Computed values

* MgZnO2 (P3m1): HISS calculated bandgap energy 4.5 eV; vs measured: MgZnO2 (alloy, P63mc): band gap 4.5 eV (film)
* Sr2PdCuAs4 (Amm2): HSE06 calculated bandgap energy 0.0 eV
* Y2Cu2Ga (Cmmm): SG4 calculated bandgap energy 0.0 eV
* Al5In3Sb4As4 (Cm): HISS+SOC calculated bandgap energy 0.8 eV
* CoVS3(100) surface (P21/m), 11.6 Å film: PBEsol calculated bandgap energy 0.0 eV
* TaTi3V4Si4 (I4mm): MS1 calculated bandgap energy 0.0 eV
* VCo2Ni3 (Cm): PBEsol (remark: doubtful) calculated bandgap energy 0.0 eV
* Pt2Sn (I4/mmm), (100) surface, 7.8 Å film: HSE06 calculated bandgap energy 0.0 eV
* BaMgLa2O5 (Immm): CAM-B3LYP calculated bandgap energy 7.3 eV
* Pt2Cu(010) surface (Cmcm), 11.5 Å film: rev-vdW-DF2 calculated bandgap energy 0.0 eV
* HfSTe (P2/m): r2SCAN+rVV10 calculated bandgap energy 0.0 eV
* V3PN(110) surface (Cmcm), 8.8 Å film: PBEsol calculated bandgap energy 0.0 eV; vs measured: bulk V3PN (filled Re3B type, Cmcm): band gap 0 eV (a metal, no gap)
* InAl3PAs3 (P3m1), (11-20) surface, 6.1 Å film: PBEsol calculated bandgap energy 0.9 eV
* Pt2AuZn7(11-20) surface (P3m1), 8.5 Å film: HSE06 calculated bandgap energy 0.0 eV
* Pd2In (Pnma), (001) surface, 4.1 Å film: r2SCAN calculated bandgap energy 0.0 eV
* KLi2Sb(100) surface (Pmmn), 14.2 Å film: HISS+SOC calculated bandgap energy 1.7 eV
* UB2 (P6/mmm): r2SCAN calculated bandgap energy 0.0 eV; vs measured: band gap 0 eV (a metal, no gap)
* Sr2AlBiO6(100) surface (I4/m), 11.1 Å film: HISS calculated bandgap energy 2.3 eV
* NiAu8 (I4/mmm): HSE06 calculated bandgap energy 0.0 eV
* W4AlSe8(001) surface (F-43m), 15.2 Å film: HSE06 calculated bandgap energy 0.0 eV
* Sr2MgBi2(110) surface (Cmc21), 18.8 Å film: PBEsol calculated bandgap energy 0.4 eV
* Sn5CdTeSe5 (Cm): HSE06 (remark: doubtful: the cells may differ in a second way, such as a distortion that only some of them made, so their differences needn't come from the stated change) calculated bandgap energy 0.7 eV
* ilmenite-type zinc metastannate(0001) surface (R-3), 9.4 Å film: HSE06@PBE calculated bandgap energy 3.9 eV; vs measured: bulk ZnSnO3 (R-3): optical gap 3.7 eV (at an unstated temperature, by optical absorption)
* Pt3Bi4Te2 (P31m), (10-10) surface, 18.3 Å film: HISS calculated bandgap energy 0.0 eV
* Ir5Co(10-10) surface (P-62m), 16.1 Å film: PBEsol (remark: not the ground state) calculated bandgap energy 0.0 eV
* HfZrTi2As2 (I4mm), (100) surface, 7.5 Å film: HSE06 calculated bandgap energy 0.0 eV
* PtFe (Pmma): HSE06 calculated bandgap energy 0.0 eV; vs measured: PtFe (P4/mmm): band gap 0 eV (metallic, no gap)
* Zr2S3Se (C2/m), two-dimensional (2D) nanosheet, 1 layer: HSE06+D3 calculated bandgap energy 1.7 eV
* La4PtAu2Pb (Cm): HSE06 calculated bandgap energy 0.0 eV
* Cs2PtTe2 (C2/m): r2SCAN calculated bandgap energy 1.1 eV
* Mg3Sn5O8 (P4mm): HSE06 calculated bandgap energy 1.7 eV
* LuOH (R-3m): DD-RSH-CAM+SOC calculated bandgap energy 5.0 eV